H2 I1 La1 (P$\bar{3}$m1) by r2SCAN+D3(BJ) -> volume 20.8 Å³/atom
Al1 Ga3 N2 P2 (Cm), +0.75% [010] uniaxial strain by AM05 -> volume 15.4 Å³/atom
Cd3Se2Te (C222) by GGA-PBEsol -> volume 30.0 Å³/atom
strontium silver gallium germanide (SrAg$_{2}$GaGe) (I4mm) by HISS -> volume 21.9 Å³/atom
SrRhGa intermetallic (P4/nmm), +0.75% equibiaxial strain in (001) by HSE -> volume 24.5 Å³/atom
HfPd$_{2}$Cu intermetallic (I4/mmm) by HISS -> volume 15.3 Å³/atom
magnesium cadmium zinc oxide (Mg$_{2}$CdZnO$_{4}$) (P3m1) by r²SCAN -> volume 12.9 Å³/atom
scandium aluminum nitride (Sc$_{4}$AlN$_{5}$) (Immm) by OFR2 -> volume 10.8 Å³/atom
O3 Rb2 Te1 (P321) by HSE -> volume 23.6 Å³/atom [experimental value: O3 Rb2 Te1 (C2/m): volume 22.73 Å³/atom (diffraction)]
indium gallium nitride (In$_{3}$Ga$_{2}$N$_{5}$) (R3m) by r²SCAN -> volume 13.9 Å³/atom
As1 Ga1 In2 Sb2 (P$\bar{4}$m2), pressure: 4 GPa by PET-MAD-S 1.6 (machine-learned potential) -> volume 28.6 Å³/atom
cesium rubidium lithium iodide (CsRbLi$_{2}$I$_{4}$) (Imm2) by PET-OMat-S (machine-learned potential) -> volume 42.8 Å³/atom
Ca4PbTeSe4 (I4/m) by r2SCAN+rVV10 -> volume 27.8 Å³/atom
TiMnGa intermetallic (I4mm) by GGA-PBEsol -> volume 13.3 Å³/atom
lithium gold carbide (LiAuC$_{2}$) (P$\bar{6}$m2) by SevenNet-l3i5+D3(BJ) (machine-learned potential) -> volume 15.7 Å³/atom
Pt2CdZn (Pmmm) by GGA-PBEsol -> volume 15.4 Å³/atom [experimental value: Pt2CdZn (P4/mmm): volume 15.22 Å³/atom (diffraction)]